Calculated properties

A15 SnNb3 was studied in DFT-PBE, where its formation energy equals -0.2 eV/atom. Experiment gives NbSn0.3333 (alloy, Pm-3n) a formation enthalpy of -21.59 kJ/mol, or -0.1678 eV/atom (298 K, Knudsen effusion mass spectrometry at high temperature).

Within DFT (r2SCAN), MoTiB2 (No. 38) is found to have a modulus of rigidity of 226 GPa and a tensile modulus of 533 GPa.

Within an optimally tuned hybrid (PBE-based), Cs3OCl (No. 148) is found to have a tuned fraction of short-range exact exchange of 19.1 % and a spread of the Wannier function used for tuning of 2.17 Å².

AuRb (No. 63) was studied in DFT-PBE, where its cell volume per atom equals 38 A^3/atom. As measured, AuRb (Pm-3m) has a volume of 34.41 Å³/atom (293 K, diffraction).

Within GW (G₀W₀@HSE06), K3NBr6 (No. 12) (start: HSE06) is found to have a calculated Eg of 4.6 eV.

Na4NiPtP4 (C2/m) was studied in DFT (r2SCAN), where its density equals 3.87 g cm⁻³ and its cohesive energy equals 3.37 eV/atom.

Within r²SCAN+U, CrMnY2O7 (No. 74) is found to have a cell volume per atom of 11 A^3/atom.

Within DFT (r2SCAN), Cu5SrBaO8 (No. 47) is found to have a cell volume per atom of 15 A^3/atom.

TlLiS2 (No. 122) was studied in r²SCANh, where its cell volume per atom equals 24 A^3/atom.

PdAg2O2 (No. 65) was studied in hybrid DFT (HSE06), where its formation energy equals -0.2 eV/atom.

AuPmSb (No. 194) was studied in DFT (r2SCAN) (remark: 4f moments left out), where its magnetization M equals 0.0 μ_B/atom.

Cr5Li13O18 (No. 43) was studied in r²SCAN+U+rVV10 (remark: the magnetic order is undecided), where its max. atomic moment equals 1.68 μ_B, its net magnetization equals 0.20 T and its E(lowest non-FM order) − E(FM) equals -0.8 meV per magnetic atom.

YbZnIn (P63/mmc) was studied in DFT (r2SCAN), where its bulk modulus B0 equals 54 GPa.

CdCrO3(SO4) (P-1) was studied in DFT (r2SCAN), where its bulk modulus B0 equals 10 GPa.

Within DFT (r2SCAN), PdMnF6 (No. 148) (remark: the magnetic order is undecided) is found to have a max. atomic moment of 2.37 μ_B, a net magnetization of 0.12 T and an E(lowest non-FM order) − E(FM) of -16 meV per magnetic atom.

Within hybrid DFT (HSE06), KSi2BO6 (P1) is found to have a calculated Eg of 6.5 eV.